First-principles data

At the RPBE level, Sr2MnWO6 (Fm-3m, cubic) shows a maximum local spin moment of 3.156 Bohr magnetons. Experiment gives Sr2MnWO6 (P21/c) an ordered moment of 4.54 μB (for Mn, 2.4 K, neutron powder diffraction). At the r²SCAN+rVV10 level, an atomically thin sheet of SbGaSe<sub>2</sub>S (remark: doubtful) shows an E<sub>vac</sub> − E<sub>VBM</sub> of 5.6 eV. At the PBEsol level, monoclinic SnGeSeS (Pm) (2/2 SL) shows a volume of 23 A^3/atom. At the SCAN level, trigonal WMoS<sub>2</sub>Te<sub>2</sub> (P3m1) shows a calculated electronic band gap of 0.6 eV. According to SCAN, rhombohedral SnSi (R-3m) (remark: doubtful: it includes the strain energy of another functional's geometry) has a formation energy per atom of 0.3 eV atom⁻¹. At the PBEsol level, orthorhombic MnWSi<sub>2</sub> (Amm2) shows a formation energy per atom of -0.1 eV atom⁻¹. According to HSE06, an atomically thin sheet of PtSSe (parallel-stacked bilayer, Se on top of Se) (remark: doubtful) has an electron affinity (EA) of 5.2 eV. According to r2SCAN, tetragonal NaMgSb (P4/nmm) (remark: doubtful: it includes the strain energy of another functional's geometry) has a formation energy per atom of -0.7 eV atom⁻¹. According to PBEsol, orthorhombic InAlSbP (Pmm2) has a density of 4.552 g/cm³, an average distance from each atom to its closest neighbor of 2.518 Å, a lattice constant a of 4.199 Å, a cell length b of 4.265 Å, a cell parameter along the c axis of 5.999 Å and a mean nearest-neighbour (NN) distance of antimony for a coordination number of 4 of 2.692 Å. According to rev-vdW-DF2, hexagonal TaMoSe<sub>4</sub> (P-6m2) has a lattice constant a of 3.374 Å, a cell parameter along the c axis of 12.94 Å, a density of 7.716 g/cm³, an average distance from each atom to its closest neighbor of 2.566 Å and a mean nearest-neighbour (NN) distance of selenium for a coordination number of 3 of 2.566 Å. At the SevenNet-l3i5 (machine-learned potential) level, RuPtIr2Co2 (#6) ((1+1) SL) shows a Voigt–Reuss–Hill shear modulus of 95.17 GPa, a Hill-averaged Young's modulus of 253.0 GPa, a ν (Hill average) of 0.329, an aggregate compressional wave velocity V<sub>P</sub> of 4.809 km/s, a polycrystalline transverse sound velocity of 2.427 km/s and a Debye temperature from elastic constants of 338.8 K. At the LDA level, a sheet of HfS2 (two layers, turned 180°, S over S) shows an electron affinity (EA) of 5.5 eV.